Relaxed structures from a DFT study of interstitial Co in Pb2ZrTiO6 (R3m)

They can include metastable forms and reference structures, such as a clean host or a free molecule. Learned potentials proposed many of the starting structures, and made any amorphous part.

A periodic cell (CoO78Pb26Ti13Zr13, charge +3, atomic moments summing to 1.9 μB), relaxed in r2SCAN with forces of up to 0.11 eV/Å left:
131
Lattice="11.4679 -3.3105 4.7477 8.6009 1.6552 -9.4954 2.867 8.2762 9.4954" pbc="T T T"
O 9.981 2.433 -7.61
Ti 8.644 1.638 -6.26
O 10.049 0.825 -5.298
O 15.797 0.849 -5.297
O 7.172 0.859 -5.321
O 12.924 0.865 -5.295
O 8.571 3.322 -5.331
Pb 11.591 3.294 -4.792
Zr 11.525 0.013 -3.852
Zr 17.258 0.014 -3.865
Zr 8.703 4.921 -3.885
O 13.018 -0.874 -2.856
O 15.718 -0.904 -2.894
O 18.747 -0.898 -2.874
O 5.632 1.832 -2.92
O 11.453 1.756 -2.854
O 7.101 4.082 -2.893
O 10.161 4.069 -2.857
O 12.853 4.086 -2.867
O 17.198 1.752 -2.841
Pb 8.772 1.632 -2.458
Pb 14.465 1.729 -2.522
Pb 11.593 6.643 -2.447
Ti 14.372 -1.659 -1.526
Ti 5.802 3.226 -1.548
Ti 11.502 3.347 -1.498
Ti 17.233 3.33 -1.51
O 2.852 0 -0.554
O 8.632 0.024 -0.552
O 14.399 -0.036 -0.552
O 4.345 2.423 -0.572
O 7.167 2.503 -0.551
O 10.058 2.491 -0.563
O 12.911 2.499 -0.558
O 15.759 2.497 -0.591
O 11.445 4.984 -0.576
O 12.94 7.424 -0.563
O 18.604 2.488 -0.501
O 17.168 4.961 -0.519
O 10.083 7.468 -0.54
Pb 11.436 0.004 -0.052
Pb 17.384 0.073 -0.132
Pb 8.701 5.038 -0.056
Pb 14.522 5.064 -0.123
Pb 0.065 0.01 -0.028
Pb 5.824 0.059 -0.042
Zr 14.271 1.608 0.729
Zr 2.926 1.633 0.878
Zr 8.642 1.701 0.881
Zr 11.532 6.625 0.878
O 12.808 0.769 1.846
O 7.25 5.74 1.845
O 11.463 -1.548 1.903
O 4.388 0.761 1.912
O 7.097 0.814 1.876
O 10.119 0.784 1.905
O 2.808 3.404 1.902
O 8.603 3.435 1.882
O 20.077 3.405 1.866
Pb 17.783 3.637 1.879
O 13.013 5.632 1.86
O 18.732 5.734 1.866
O 9.974 5.758 1.866
O 15.694 5.764 1.857
O 11.517 8.362 1.898
O 15.799 0.93 2.001
O 14.445 3.275 2.002
Pb 8.677 -1.587 2.307
Pb 14.384 -1.639 2.323
Pb 5.831 3.345 2.298
Pb 11.486 3.346 2.321
Pb 8.651 8.301 2.29
Pb 14.429 8.395 2.312
Co 15.738 2.459 3.055
Ti 11.481 0.008 3.23
Ti 8.621 4.992 3.232
Ti 14.287 5.058 3.22
Ti 5.787 0.029 3.259
Ti 20.178 5.02 3.285
O 17.065 1.682 4.107
O 15.731 3.994 4.106
O 10.054 -0.802 4.19
O 12.94 -0.773 4.197
O 5.76 1.68 4.186
O 11.535 1.669 4.199
O 4.295 4.13 4.208
O 10.023 4.122 4.17
O 7.165 4.176 4.164
O 12.879 4.196 4.189
O 18.686 4.154 4.153
O 8.623 6.63 4.187
O 14.391 6.609 4.206
O 20.107 6.651 4.173
Pb 8.632 1.67 4.708
Pb 5.821 6.664 4.691
Pb 11.487 6.689 4.728
Pb 17.288 6.659 4.692
Pb 14.009 1.517 4.853
Zr 5.776 3.338 5.624
Zr 17.214 3.309 5.594
Zr 11.436 3.38 5.63
Zr 8.623 8.312 5.608
O 7.257 2.418 6.63
O 9.94 2.456 6.642
O 5.74 5.072 6.643
O 11.417 5.103 6.649
O 17.146 5.062 6.564
O 4.415 7.398 6.643
O 7.114 7.411 6.639
O 12.836 7.422 6.637
O 10.13 7.461 6.629
O 15.689 2.446 6.673
O 12.939 2.452 6.651
Pb 14.432 4.994 7.035
Pb 11.548 0.011 7.073
Pb 8.658 5.041 7.054
Ti 14.418 1.677 8.012
Ti 5.762 6.639 7.989
Ti 11.497 6.644 8.008
O 12.887 0.859 8.927
O 18.624 5.717 8.882
O 7.166 5.769 8.935
O 12.895 5.789 8.949
O 15.781 5.779 8.91
O 10.014 5.857 8.922
O 14.283 3.317 8.955
Pb 11.729 3.349 9.345
Zr 14.399 4.994 10.39
Zr 8.633 5.053 10.373
O 12.851 4.078 11.367
O 8.622 6.754 11.408

A periodic cell (CoO78Pb26Ti13Zr13, charge +1, atomic moments summing to 2 μB), relaxed in r2SCAN:
131
Lattice="11.4679 -3.3105 4.7477 8.6009 1.6552 -9.4954 2.867 8.2762 9.4954" pbc="T T T"
O 9.98 2.497 -7.638
Ti 8.644 1.644 -6.277
O 7.224 0.818 -5.352
O 12.968 0.85 -5.319
O 10.089 0.865 -5.333
O 8.587 3.324 -5.344
Pb 11.596 3.284 -4.803
Zr 11.53 0.011 -3.882
Zr 17.253 0.025 -3.879
Zr 8.717 4.928 -3.912
O 13.014 -0.928 -2.9
O 18.758 -0.888 -2.901
O 15.713 -0.83 -2.895
O 5.846 1.772 -2.916
O 11.565 1.765 -2.893
O 17.267 1.775 -2.884
O 7.129 4.134 -2.897
O 10.182 4.066 -2.881
O 12.87 4.12 -2.89
Pb 8.639 1.648 -2.463
Pb 14.408 1.693 -2.479
Pb 11.632 6.628 -2.467
Ti 14.386 -1.646 -1.534
Ti 5.794 3.321 -1.528
Ti 11.526 3.335 -1.517
Ti 17.256 3.337 -1.517
O 2.852 0.02 -0.582
O 8.627 0.013 -0.579
O 14.337 -0.003 -0.599
O 4.401 2.401 -0.591
O 7.237 2.47 -0.608
O 10.116 2.462 -0.58
O 12.957 2.498 -0.597
O 15.803 2.482 -0.601
O 11.508 4.985 -0.593
O 17.197 4.969 -0.555
O 12.962 7.439 -0.604
O 10.108 7.498 -0.584
O 18.651 2.506 -0.547
Pb 17.331 0.033 -0.062
Pb 5.845 0.107 -0.083
Pb 11.532 0.058 -0.079
Pb 8.63 5.041 -0.069
Pb 14.447 5.025 -0.068
Zr 14.37 1.662 0.801
Zr 2.946 1.632 0.868
Zr 8.678 1.707 0.85
Zr 11.527 6.638 0.85
O 7.128 0.833 1.841
O 12.834 0.814 1.813
O 20.087 3.417 1.829
O 8.599 3.45 1.839
O 18.737 5.719 1.833
O 7.299 5.791 1.835
O 13.034 5.762 1.844
O 15.723 5.799 1.848
O 11.58 8.401 1.847
O 11.564 -1.538 1.88
O 15.849 0.723 1.892
O 4.431 0.764 1.877
O 10.142 0.759 1.881
O 2.896 3.426 1.854
O 14.331 3.418 1.883
O 9.997 5.77 1.855
Pb 17.768 3.609 1.951
Pb 14.397 -1.577 2.297
Pb 8.631 -1.541 2.283
Pb 5.865 3.367 2.261
Pb 11.593 3.379 2.282
Pb 8.581 8.276 2.27
Pb 14.373 8.281 2.298
Co 15.733 2.442 3.054
Ti 5.782 0.029 3.231
Ti 11.495 0.02 3.204
Ti 8.655 5.003 3.208
Ti 14.38 5.003 3.226
Ti 20.201 5.044 3.246
O 10.056 4.148 4.15
O 7.187 4.174 4.134
O 12.902 4.215 4.15
O 18.712 4.154 4.117
O 14.35 6.67 4.14
O 10.115 -0.811 4.173
O 7.263 -0.75 4.157
O 13.012 -0.726 4.154
O 17.272 1.603 4.238
O 5.77 1.687 4.154
O 11.58 1.685 4.156
O 4.319 4.157 4.194
O 15.777 4.216 4.226
O 8.617 6.639 4.154
O 20.107 6.666 4.153
Pb 11.535 -3.277 4.704
Pb 8.621 1.666 4.699
Pb 17.268 6.606 4.685
Pb 5.829 6.661 4.675
Pb 11.548 6.66 4.689
Pb 14.069 1.523 4.799
Zr 5.798 3.339 5.6
Zr 17.204 3.307 5.561
Zr 11.459 3.369 5.6
Zr 8.66 8.3 5.597
O 7.291 2.425 6.595
O 12.986 2.44 6.592
O 9.973 2.472 6.618
O 5.785 5.077 6.613
O 11.509 5.088 6.618
O 17.313 5.074 6.577
O 4.425 7.38 6.598
O 7.132 7.42 6.608
O 10.161 7.411 6.605
O 12.857 7.427 6.608
O 15.725 2.495 6.69
Pb 8.655 5.028 7.045
Pb 14.424 4.97 7.018
Pb 11.521 -0.006 7.053
Ti 14.426 1.675 7.994
Ti 11.528 6.643 7.98
Ti 5.782 6.663 7.968
O 12.92 0.839 8.889
O 14.281 3.318 8.929
O 15.825 5.745 8.883
O 7.211 5.821 8.908
O 10.073 5.81 8.894
O 12.941 5.804 8.921
O 18.683 5.802 8.896
Pb 11.69 3.361 9.344
Zr 8.644 5.058 10.335
Zr 14.413 5.008 10.363
O 12.856 4.115 11.34
O 8.715 6.751 11.384

A periodic cell (CoO78Pb26Ti13Zr13, charge +2, atomic moments summing to 1 μB), relaxed in r2SCAN:
131
Lattice="11.4679 -3.3105 4.7477 8.6009 1.6552 -9.4954 2.867 8.2762 9.4954" pbc="T T T"
O 9.978 2.447 -7.617
Ti 8.64 1.642 -6.262
O 7.182 0.846 -5.331
O 10.057 0.825 -5.309
O 12.93 0.863 -5.303
O 15.812 0.856 -5.31
O 8.593 3.32 -5.332
Pb 11.587 3.29 -4.793
Zr 11.521 0.013 -3.86
Zr 17.257 0.017 -3.864
Zr 8.703 4.925 -3.894
O 13.014 -0.883 -2.866
O 15.715 -0.891 -2.894
O 18.751 -0.893 -2.879
O 5.682 1.807 -2.914
O 11.475 1.759 -2.866
O 17.205 1.757 -2.851
O 7.12 4.082 -2.891
O 10.17 4.075 -2.866
O 12.86 4.087 -2.87
Pb 14.438 1.707 -2.487
Pb 8.718 1.651 -2.449
Pb 11.605 6.635 -2.447
Ti 14.377 -1.649 -1.524
Ti 5.793 3.272 -1.528
Ti 11.509 3.338 -1.499
Ti 17.243 3.329 -1.511
O 2.858 0.003 -0.56
O 8.635 0.022 -0.562
O 14.384 -0.022 -0.565
O 4.352 2.422 -0.572
O 7.181 2.488 -0.569
O 10.064 2.488 -0.572
O 12.915 2.48 -0.566
O 15.765 2.498 -0.593
O 11.468 4.98 -0.578
O 12.941 7.432 -0.574
O 10.086 7.468 -0.555
O 18.609 2.486 -0.509
O 17.176 4.964 -0.531
Pb 11.475 0.027 -0.055
Pb 5.823 0.076 -0.051
Pb 17.342 0.07 -0.084
Pb 8.679 5.043 -0.054
Pb 14.502 5.033 -0.087
Pb 0.071 0.009 -0.03
Zr 14.312 1.636 0.779
Zr 2.928 1.632 0.876
Zr 8.651 1.701 0.876
Zr 11.535 6.625 0.874
O 12.82 0.768 1.842
O 7.259 5.755 1.839
O 11.473 -1.547 1.899
O 4.406 0.774 1.902
O 7.109 0.811 1.867
O 10.128 0.781 1.897
O 2.82 3.409 1.888
O 8.595 3.438 1.872
O 20.071 3.407 1.859
Pb 17.759 3.621 1.926
O 13.016 5.673 1.863
O 18.728 5.728 1.863
O 9.978 5.758 1.863
O 15.703 5.777 1.855
O 11.529 8.372 1.88
O 15.823 0.857 1.961
O 14.397 3.331 1.963
Pb 8.68 -1.57 2.302
Pb 14.407 -1.603 2.315
Pb 5.831 3.349 2.29
Pb 11.529 3.364 2.316
Pb 8.633 8.288 2.29
Pb 14.417 8.342 2.313
Co 15.737 2.454 3.042
Ti 11.49 0.014 3.229
Ti 8.626 4.991 3.227
Ti 14.329 5.027 3.232
Ti 5.787 0.024 3.252
Ti 20.184 5.025 3.273
O 17.122 1.654 4.142
O 15.737 4.052 4.138
O 18.69 4.155 4.146
O 10.066 -0.8 4.188
O 12.955 -0.768 4.185
O 5.771 1.68 4.177
O 11.548 1.674 4.186
O 4.296 4.131 4.204
O 10.026 4.125 4.166
O 7.166 4.177 4.156
O 12.879 4.203 4.182
O 8.619 6.633 4.174
O 14.39 6.623 4.187
O 20.113 6.654 4.168
Pb 8.623 1.667 4.709
Pb 17.285 6.641 4.696
Pb 5.825 6.66 4.689
Pb 11.506 6.677 4.717
Pb 14.057 1.536 4.83
Zr 5.779 3.333 5.62
Zr 17.204 3.305 5.573
Zr 11.446 3.374 5.623
Zr 8.635 8.311 5.609
O 7.273 2.432 6.618
O 9.955 2.448 6.639
O 12.956 2.449 6.633
O 5.746 5.072 6.632
O 11.432 5.096 6.643
O 17.175 5.061 6.568
O 4.416 7.394 6.63
O 7.12 7.403 6.627
O 12.847 7.406 6.628
O 10.143 7.451 6.622
O 15.696 2.447 6.671
Pb 14.434 5.004 7.031
Pb 11.559 0.006 7.063
Pb 8.652 5.028 7.051
Ti 14.419 1.68 8.004
Ti 5.768 6.646 7.985
Ti 11.505 6.644 8
O 12.89 0.863 8.916
O 14.287 3.317 8.948
O 18.635 5.735 8.886
O 7.178 5.78 8.924
O 10.028 5.846 8.915
O 12.903 5.787 8.941
O 15.787 5.78 8.907
Pb 11.715 3.348 9.348
Zr 14.403 4.999 10.384
Zr 8.639 5.053 10.361
O 12.848 4.087 11.358
O 8.631 6.754 11.397

A periodic cell (CoO78Pb26Ti13Zr13, charge +4, atomic moments summing to 2.8 μB), relaxed in r2SCAN:
131
Lattice="11.4679 -3.3105 4.7477 8.6009 1.6552 -9.4954 2.867 8.2762 9.4954" pbc="T T T"
O 10.004 2.448 -7.621
Ti 8.666 1.658 -6.27
O 7.188 0.884 -5.33
O 10.074 0.854 -5.307
O 12.946 0.881 -5.302
O 15.815 0.863 -5.305
O 8.576 3.344 -5.34
Pb 11.601 3.315 -4.801
Zr 11.548 0.028 -3.858
Zr 17.278 0.035 -3.877
Zr 8.707 4.935 -3.894
O 15.746 -0.89 -2.901
O 18.765 -0.882 -2.882
O 13.051 -0.835 -2.863
O 11.481 1.781 -2.866
O 5.65 1.853 -2.935
O 7.088 4.123 -2.901
O 10.173 4.09 -2.869
O 12.864 4.117 -2.878
O 17.217 1.768 -2.845
Pb 14.479 1.743 -2.555
Pb 8.803 1.622 -2.472
Pb 11.6 6.646 -2.459
Ti 5.827 3.214 -1.572
Ti 14.386 -1.656 -1.537
Ti 17.243 3.347 -1.515
Ti 11.509 3.364 -1.512
O 2.865 0.02 -0.565
O 8.649 0.038 -0.558
O 14.43 -0.026 -0.558
O 4.37 2.447 -0.582
O 7.188 2.52 -0.561
O 10.077 2.507 -0.572
O 12.933 2.538 -0.566
O 15.78 2.512 -0.589
O 11.452 5.005 -0.587
O 12.952 7.44 -0.575
O 18.625 2.51 -0.513
O 17.186 4.976 -0.525
O 10.088 7.484 -0.543
Pb 17.415 0.067 -0.173
Pb 14.528 5.103 -0.163
Pb 11.439 -0.003 -0.064
Pb 5.841 0.069 -0.052
Pb 8.736 5.043 -0.071
Pb 0.084 0.032 -0.038
Zr 14.274 1.612 0.682
Zr 2.948 1.652 0.857
Zr 8.662 1.714 0.871
Zr 11.542 6.644 0.869
O 12.832 0.785 1.828
O 13.033 5.643 1.841
O 7.267 5.747 1.843
O 18.744 5.738 1.84
O 5.778 -1.511 1.905
O 11.494 -1.532 1.894
O 4.404 0.774 1.903
O 7.116 0.829 1.869
O 10.144 0.805 1.899
O 2.827 3.432 1.877
O 20.079 3.421 1.852
O 8.631 3.451 1.871
Pb 17.8 3.652 1.88
O 15.716 5.745 1.852
O 9.994 5.771 1.857
O 11.534 8.38 1.893
O 15.801 0.974 2.026
O 14.484 3.259 2.03
Pb 8.677 -1.558 2.295
Pb 14.377 -1.634 2.305
Pb 11.488 3.348 2.306
Pb 5.854 3.376 2.287
Pb 8.687 8.338 2.28
Pb 14.437 8.439 2.305
Co 15.738 2.464 3.067
Ti 11.503 0.025 3.215
Ti 5.801 0.053 3.249
Ti 8.644 5.014 3.224
Ti 14.289 5.093 3.201
Ti 20.2 5.039 3.271
O 17.048 1.711 4.089
O 15.741 3.98 4.089
O 18.675 4.162 4.125
O 10.081 -0.786 4.179
O 12.972 -0.744 4.184
O 5.779 1.698 4.18
O 11.581 1.686 4.194
O 10.05 4.134 4.156
O 4.319 4.157 4.189
O 7.193 4.188 4.157
O 12.912 4.21 4.18
O 8.656 6.646 4.183
O 14.407 6.627 4.2
O 20.111 6.666 4.16
Pb 8.642 1.694 4.702
Pb 5.831 6.677 4.684
Pb 11.506 6.715 4.72
Pb 17.309 6.701 4.684
Pb 14.017 1.538 4.869
Zr 17.245 3.337 5.604
Zr 5.791 3.358 5.611
Zr 11.444 3.406 5.613
Zr 8.638 8.318 5.597
O 7.271 2.437 6.624
O 9.962 2.474 6.631
O 12.961 2.47 6.631
O 15.694 2.466 6.641
O 5.756 5.09 6.635
O 11.449 5.125 6.638
O 17.158 5.087 6.561
O 4.431 7.422 6.631
O 7.133 7.425 6.633
O 10.15 7.481 6.627
O 12.853 7.456 6.635
Pb 14.438 4.994 7.03
Pb 8.67 5.055 7.044
Pb 11.546 0.035 7.06
Ti 14.427 1.693 8.014
Ti 5.77 6.659 7.974
Ti 11.509 6.659 8
O 12.911 0.868 8.914
O 14.309 3.339 8.937
O 18.646 5.733 8.873
O 7.171 5.776 8.929
O 12.911 5.807 8.943
O 15.797 5.799 8.905
O 10.033 5.867 8.915
Pb 11.716 3.382 9.339
Zr 14.406 5.006 10.379
Zr 8.633 5.068 10.362
O 12.863 4.092 11.361

A periodic cell (CoO78Pb26Ti13Zr13, charge +5, atomic moments summing to 1.9 μB), relaxed in r2SCAN:
131
Lattice="11.4679 -3.3105 4.7477 8.6009 1.6552 -9.4954 2.867 8.2762 9.4954" pbc="T T T"
O 10.117 2.304 -7.509
Co 11.415 1.614 -6.469
Ti 8.439 1.693 -6.298
O 10.118 0.885 -5.426
O 12.727 0.996 -5.371
O 7.118 0.936 -5.277
O 8.661 3.328 -5.307
O 15.654 0.737 -5.246
Pb 11.502 3.624 -4.599
Zr 11.468 -0.01 -3.851
Zr 17.182 -0.001 -3.865
Zr 8.565 4.922 -3.865
O 13.087 -0.719 -2.902
O 18.843 -0.684 -2.864
O 5.646 1.771 -2.851
O 7.06 4.088 -2.861
O 15.788 -1.014 -2.83
O 11.446 1.763 -2.847
O 17.171 1.761 -2.833
O 12.875 4.091 -2.83
O 10.154 4.192 -2.788
Pb 8.502 1.557 -2.48
Pb 14.223 1.633 -2.453
Pb 11.468 6.604 -2.425
Ti 14.338 -1.644 -1.495
Ti 17.178 3.247 -1.496
Ti 5.735 3.286 -1.491
Ti 11.428 3.288 -1.43
O 8.681 0.009 -0.571
O 2.897 0.067 -0.596
O 7.18 2.443 -0.604
O 12.916 2.465 -0.559
O 18.648 2.475 -0.563
O 12.736 7.645 -0.594
O 14.43 0.02 -0.545
O 4.317 2.572 -0.461
O 10.038 2.559 -0.452
O 15.764 2.587 -0.476
O 11.611 4.965 -0.499
O 9.969 7.35 -0.535
Pb 5.672 -0.222 -0.184
Pb 14.287 4.787 -0.182
Pb 11.412 -0.015 -0.044
Pb 17.122 -0.034 -0.029
Pb 8.588 4.886 -0.046
Zr 2.836 1.758 0.717
Zr 8.522 1.617 0.871
Zr 14.301 1.615 0.918
Zr 11.42 6.648 0.884
O 6.971 0.678 1.847
O 13.183 6.051 1.809
O 11.304 -1.566 1.896
O 12.784 0.721 1.88
O 10.095 0.872 1.907
O 2.766 3.409 1.905
O 8.486 3.381 1.9
O 19.944 3.403 1.896
O 14.161 3.453 1.884
O 10.038 5.637 1.935
O 15.823 5.635 1.9
O 7.328 5.843 1.905
O 18.868 5.866 1.902
O 11.256 8.428 1.868
O 15.857 0.882 1.959
Pb 14.758 7.572 1.995
O 4.141 0.729 2.052
Pb 14.285 -1.793 2.19
Pb 11.321 3.2 2.239
Pb 8.733 -1.756 2.288
Pb 17.266 3.152 2.274
Pb 5.743 3.378 2.328
Pb 8.541 8.217 2.29
Ti 5.839 0.036 3.246
Ti 11.427 0.007 3.249
Ti 20.065 4.921 3.248
Ti 14.346 4.818 3.266
Ti 8.616 4.964 3.258
O 14.541 6.655 4.096
O 12.802 -0.872 4.211
O 9.942 -0.709 4.189
O 5.786 1.643 4.202
O 11.502 1.678 4.188
O 17.321 1.659 4.202
O 15.665 3.995 4.242
O 4.262 4.072 4.225
O 9.963 4.068 4.219
O 7.106 4.232 4.193
O 12.829 4.318 4.201
O 18.576 4.259 4.206
O 8.705 6.614 4.23
O 20.249 6.623 4.198
Pb 8.681 1.646 4.704
Pb 14.398 1.656 4.707
Pb 5.717 6.6 4.7
Pb 11.418 6.561 4.669
Pb 17.237 6.557 4.684
Zr 11.517 3.289 5.608
Zr 17.236 3.294 5.632
Zr 5.803 3.342 5.659
Zr 8.564 8.244 5.65
O 15.775 2.309 6.646
O 9.988 2.431 6.618
O 11.257 5.089 6.611
O 17.06 5.057 6.647
O 12.851 7.321 6.605
O 4.477 7.569 6.594
O 10.189 7.582 6.639
O 7.306 2.512 6.676
O 13.063 2.548 6.654
O 5.652 5.096 6.697
O 7.166 7.34 6.774
Pb 8.778 4.793 6.913
Pb 11.401 -0.009 7.048
Pb 14.425 4.925 7.032
Ti 14.348 1.638 7.98
Ti 5.682 6.626 8.008
Ti 11.489 6.624 7.971
O 8.718 3.338 8.895
O 14.459 3.333 8.907
O 12.809 5.727 8.938
O 15.695 5.931 8.919
O 9.892 5.985 8.919
O 12.904 0.928 9.007
O 18.548 5.718 8.99
O 6.9 5.819 9.27
Pb 11.598 3.141 9.402
Zr 8.78 4.831 10.294
Zr 14.322 4.954 10.335
O 12.929 3.97 11.406
O 8.358 6.633 11.428
Pb 14.252 4.858 14.073

A periodic cell (CoO78Pb26Ti13Zr13, charge +7, atomic moments summing to 3.7 μB), relaxed in r2SCAN:
131
Lattice="11.4679 -3.3105 4.7477 8.6009 1.6552 -9.4954 2.867 8.2762 9.4954" pbc="T T T"
O 9.701 2.913 -7.583
Ti 8.572 1.532 -6.274
O 7.276 0.634 -5.278
O 13.023 0.698 -5.253
O 10.123 0.996 -5.345
O 8.274 3.259 -5.249
Pb 11.516 3.349 -4.862
Zr 17.229 -0.062 -3.921
Zr 11.491 0.048 -3.883
Zr 8.606 4.96 -3.783
O 15.601 -0.699 -2.856
O 17.841 1.667 -2.868
O 5.76 1.777 -2.876
O 10.095 4.002 -2.877
O 18.592 -1.115 -2.846
O 12.846 -1.035 -2.813
O 11.583 1.741 -2.818
O 6.973 4.239 -2.818
O 12.824 4.168 -2.804
Pb 14.32 1.72 -2.567
Pb 8.715 1.606 -2.468
Pb 11.57 6.637 -2.489
Ti 14.351 -1.681 -1.514
Ti 5.78 3.264 -1.506
Ti 11.477 3.345 -1.513
Ti 17.227 3.39 -1.503
O 15.868 2.306 -0.639
O 10.08 2.372 -0.57
O 12.99 7.242 -0.579
O 2.615 -0.055 -0.461
O 14.147 -0.088 -0.495
O 8.446 0.007 -0.532
O 4.361 2.295 -0.548
O 12.919 2.55 -0.543
O 7.177 2.572 -0.527
O 18.715 2.59 -0.544
O 11.334 4.941 -0.5
O 17.058 4.929 -0.517
O 10.106 7.586 -0.535
Pb 11.586 0.048 -0.255
Pb 5.91 -0.011 -0.098
Pb 17.216 0.018 -0.07
Pb 8.674 4.978 -0.052
Pb 14.335 5.113 -0.146
Zr 14.337 1.662 0.731
Zr 2.959 1.545 0.789
Zr 8.637 1.668 0.862
Zr 11.469 6.664 0.865
O 11.668 -1.573 1.871
O 12.745 0.921 1.895
O 6.978 0.952 1.88
O 8.64 3.428 1.851
O 20.185 3.431 1.878
O 12.905 5.564 1.869
O 18.626 5.633 1.898
O 7.2 5.666 1.908
O 9.919 5.854 1.903
O 15.597 5.859 1.902
O 11.734 8.425 1.873
O 4.214 0.688 2.023
O 10.037 0.721 2
O 15.656 0.676 1.998
O 14.475 3.314 1.952
Pb 14.53 -1.575 2.133
Pb 11.577 3.457 2.143
Pb 8.597 -1.77 2.244
Pb 5.924 3.235 2.232
Pb 17.402 3.447 2.189
Pb 8.539 8.264 2.265
Pb 14.463 8.341 2.279
Ti 11.39 -0.096 2.99
Ti 8.599 4.979 3.233
Ti 14.317 5.097 3.2
Ti 5.79 0.004 3.284
Ti 20.091 4.949 3.251
Pb 14.73 2.097 3.891
O 10.166 -1.059 4.114
O 12.965 3.984 4.143
O 10.084 4.14 4.129
O 5.636 1.639 4.208
O 16.972 1.637 4.217
O 7.226 3.993 4.162
O 18.692 4.019 4.177
O 4.229 4.122 4.218
O 15.754 4.167 4.205
O 14.182 6.623 4.213
O 19.903 6.612 4.194
O 7.277 -0.641 4.271
O 12.969 -0.555 4.286
O 8.466 6.565 4.251
O 11.52 1.463 4.465
Pb 8.641 1.68 4.649
Pb 5.8 6.623 4.691
Pb 17.235 6.639 4.699
Pb 11.479 6.723 4.706
Co 12.89 0.833 5.395
Zr 5.768 3.282 5.612
Zr 11.387 3.467 5.575
Zr 8.609 8.259 5.632
Zr 17.211 3.293 5.656
O 14.24 0.217 6.375
O 12.821 2.191 6.534
O 7.232 2.137 6.562
O 5.891 5.021 6.636
O 17.35 5.08 6.595
O 4.276 7.207 6.648
O 12.716 7.591 6.625
O 15.609 2.574 6.747
O 9.866 2.666 6.655
O 11.619 5.097 6.659
O 10.02 7.281 6.676
O 6.985 7.542 6.667
Pb 8.628 5.059 7.028
Pb 14.421 5.073 6.973
Pb 11.284 -0.304 7.344
Ti 14.426 1.698 7.97
Ti 5.734 6.625 7.979
Ti 11.502 6.622 8.018
O 12.838 0.545 8.723
O 15.851 5.595 8.911
O 7.188 5.862 8.945
O 12.989 5.928 8.932
O 18.696 5.873 8.928
O 14.082 3.206 8.986
O 10.096 5.712 8.966
Pb 11.483 3.325 9.4
Zr 14.359 4.927 10.335
Zr 8.606 5.008 10.375
O 12.728 4.273 11.393
O 8.723 6.739 11.409
Pb 14.301 4.979 14.099
